- PdCo (P-3m1): DFT (PBEsol) calculated energy band gap 0.00 eV [measured: Pd0.5Co0.5 (alloy): band gap 0 eV (metallic, no gap)]
- Sn2SSe (No. 31): hybrid DFT (HSE06) calculated energy band gap 1.07 eV
- CuTaS3 (Pnma): DFT (PBEsol) V/N 19.0 Å3/atom [measured: volume 19.80 Å³/atom (diffraction)]
- ZrMoCSi (R3m): DFT (r2SCAN) ΔHf -0.42 eV atom⁻¹